First-principles data

According to HSE06, RbBF4 (Pnma, #62) has a calculated minimum direct band gap of 10.36 eV.
According to r2SCANh, CoSO4 (Pnma) has a calculated minimum direct band gap of 3.84 eV and a mass density of 3.79 g cm⁻³. As measured, it has a density of 3.71 g/cm³ (H0_9 type).
At the HSE06 level, MnGeTe2 (Pmn21, #31) shows a calculated minimum direct band gap of 1.16 eV and a calculated energy gap including spin-orbit interaction of 0.75 eV.
According to r²SCAN, Ga2SiO5 (Pnma, #62) (non-spin-polarized) has a calculated minimum direct band gap of 4.31 eV.
According to HSE06, SrGe2Si2O7 (R-3, #148) has a calculated minimum direct band gap of 4.88 eV.
At the HSE06 level, Na2Sn2Se3 (Cc, #9) shows a calculated minimum direct band gap of 2.11 eV and a calculated energy gap including spin-orbit interaction of 1.89 eV.
According to HSE06, Cr3OsO6F2 (P2, #3) has a calculated minimum direct band gap of 1.90 eV.
According to r2SCAN+U+rVV10, FeAl2Br8 (C2/m, #12) has a calculated minimum direct band gap of 3.22 eV.
At the HSE06 level, Co2MnO5(OH) (P1, #1) shows a calculated minimum direct band gap of 2.45 eV.
At the HSE06 level, LaCe2YO6 (P3m1, #156) shows a calculated minimum direct band gap of 2.87 eV and a calculated energy gap including spin-orbit interaction of 2.79 eV.
At the HSE06 level, MgB4O7 (Iba2, #45) shows a calculated minimum direct band gap of 7.28 eV.
According to HSE06, Al2O3 (P2/m, #10) has a calculated minimum direct band gap of 6.30 eV. In the lab, Al2O3 (sapphire, R-3c) shows a band gap of 9.0 eV.
At the HSE06 level, V2Se9 (C2/c, #15) shows a calculated minimum direct band gap of 1.74 eV.
According to HSE06, zircon-type ScVO4 has a calculated minimum direct band gap of 4.16 eV. In experiments on it, the optical gap is 3.49 eV (77 K, lowest band of the luminescence excitation spectrum).
At the r2SCAN+U level, Ba3Ni2O5 (P2221, #17) shows a calculated minimum direct band gap of 1.89 eV.
At the HSE06 level, Cs3Au3Bi2 (C2/m, #12) shows a calculated minimum direct band gap of 1.49 eV and a calculated energy gap including spin-orbit interaction of 1.21 eV.
At the B3LYP level, Ir2WO6 (Pbcn, #60) shows a calculated minimum direct band gap of 1.89 eV, a calculated energy gap including spin-orbit interaction of 1.69 eV, a mass density of 11.08 g cm⁻³ and a ΔE vs. competing phases of 97 meV per atom.
According to HSE06, Cs2K2LiInSn3 (P1) has a calculated minimum direct band gap of 0.97 eV and a calculated energy gap including spin-orbit interaction of 0.79 eV.
According to r2SCAN+rVV10, TcClF3 (P-1, #2) has a calculated minimum direct band gap of 2.12 eV.
At the r²SCAN level, K2SnTe5 (I4/mcm, #140) shows a calculated minimum direct band gap of 0.85 eV.
At the r²SCAN level, Ba3Mn4Zn4As4Te5 (P-4m2, #115) shows a calculated minimum direct band gap of 0.82 eV and a calculated energy gap including spin-orbit interaction of 0.73 eV.
At the HSE06 level, Fr2CsScF6 (Fm-3m, #225) shows a calculated minimum direct band gap of 8.10 eV.
At the r2SCAN+U level, Cu2NiCl6 (C2/m, #12) shows a calculated minimum direct band gap of 0.91 eV.
At the r2SCAN+rVV10 level, Cu5(BO3)Se (Pnma, #62) shows a calculated minimum direct band gap of 0.56 eV.
At the HSE06 level, Ca2NI (R-3m, #166) shows a calculated minimum direct band gap of 3.46 eV.
According to r2SCAN+rVV10, PtSb2S4 (C2/m, #12) has a calculated minimum direct band gap of 1.58 eV.
At the HSE06 level, CuFeO2 (P42/mmc, #131) shows a calculated minimum direct band gap of 2.50 eV, a mass density of 4.40 g cm⁻³ and a ΔE vs. competing phases of 63 meV per atom. Experimentally, CuFeO2 (delafossite, R-3m) has a density of 5.503 g/cm³ (calculated from lattice constants, X-ray cell).
According to r2SCAN+rVV10, BiGeNbSe6 (P-1) has a calculated minimum direct band gap of 0.36 eV.
According to HSE06, AgSbSe2 (R-3m, #166) has a calculated minimum direct band gap of 0.93 eV.
At the HSE06 level, Sr2NdOsO6 (C2/m, #12) (remark: 4f levels left out) shows a calculated minimum direct band gap of 2.42 eV and a calculated energy gap including spin-orbit interaction of 2.12 eV.
At the HSE06 level, BaOs2O6 (P-31m, #162) shows a calculated minimum direct band gap of 2.37 eV, a mass density of 7.46 g cm⁻³ and a ΔE vs. competing phases of -54 meV per atom.
According to r2SCAN+rVV10, Ga2SiTe5 (Cc, #9) has a calculated minimum direct band gap of 1.27 eV.